First-principles data

Within r2SCAN+D3(BJ), BiSb3S4Te2 in Cm (-2% [010] uniaxial strain) is found to have a mean atomic volume of 27.3 Å³ per atom.

LuBaB2O6 in R-3 was studied in DFT (PBEsol), where its mean atomic volume equals 13.7 Å³ per atom.

Ca3Cu2O5 in Immm was studied in DFT (PBEsol), where its mean atomic volume equals 11.9 Å³ per atom.

Within WC, GaCd in P-6m2 is found to have a mean atomic volume of 20.1 Å³ per atom.

Within r2SCAN meta-GGA, Y3PdAg2 in P4/mmm (at 1 GPa) is found to have a mean atomic volume of 22.7 Å³ per atom.

Al4Pd5Sc in P4/mmm was studied in PET-OMat-S (machine-learned potential), where its mean atomic volume equals 15.3 Å³ per atom.

GaIn2N2As in P3m1 was studied in r2SCAN meta-GGA, where its mean atomic volume equals 17.8 Å³ per atom.

Within PET-OMAD-S (machine-learned potential), BaSrSn2Te4 in P2/m is found to have a mean atomic volume of 35.4 Å³ per atom.

Au2AgZn in P4/mmm was studied in r2SCAN+D3(BJ), where its mean atomic volume equals 16.2 Å³ per atom.

InZnTiHf in P4mm was studied in r2SCAN+SOC, where its mean atomic volume equals 18.3 Å³ per atom.

Within DFT-LDA, ZrAg2K2Se4 in C2/m is found to have a mean atomic volume of 23.3 Å³ per atom.

Within HSE06 hybrid DFT, TlKH2Br4 in I422 is found to have a mean atomic volume of 29.1 Å³ per atom.

Within DFT (PBEsol), B19 PdTi (+2.4% equibiaxial strain in (100)) is found to have a mean atomic volume of 15.4 Å³ per atom. Measurements on unstrained PdTi (Pm-3m) find a volume of 16.08 Å³/atom (diffraction).

ZnCd2Mg2S5 in Cm was studied in HSE06 hybrid DFT, where its mean atomic volume equals 23.2 Å³ per atom.

GaIn5P4Sb2 in C222 (+0.5% [010] uniaxial strain) was studied in MACE-MPA-0 (machine-learned potential), where its mean atomic volume equals 28.6 Å³ per atom.

Zr2TiN in Immm was studied in DFT (PBEsol), where its mean atomic volume equals 16.5 Å³ per atom.

Pd2Zr3Hf in P4mm (P = 2 GPa) was studied in MS-B86bl, where its mean atomic volume equals 19.5 Å³ per atom.

Within DFT-LDA, SnS2 in R-3m is found to have a mean atomic volume of 21.5 Å³ per atom.

Ta4C3O in Pm-3m was studied in DFT (PBEsol), where its mean atomic volume equals 10.9 Å³ per atom.

HfMgF6 in C2/m was studied in rev-vdW-DF2, where its mean atomic volume equals 15.9 Å³ per atom.

2H-GaCuO2 was studied in PET-MAD-S 1.6 (machine-learned potential), where its mean atomic volume equals 10.9 Å³ per atom. When GaCuO2 (R-3m) is measured, the volume is 11.32 Å³/atom (diffraction).

Within PET-OMAD-S (machine-learned potential), NaLiTeO4 in I-4 (+1.6% uniaxial strain along [110]) is found to have a mean atomic volume of 16.8 Å³ per atom.

LaAu4ZnIn in I-4m2 was studied in HISS, where its mean atomic volume equals 20.1 Å³ per atom.

Within rVV10, Mo3TiSe2Te6 in P3m1 (+1% [1-100] uniaxial strain) is found to have a mean atomic volume of 25.8 Å³ per atom.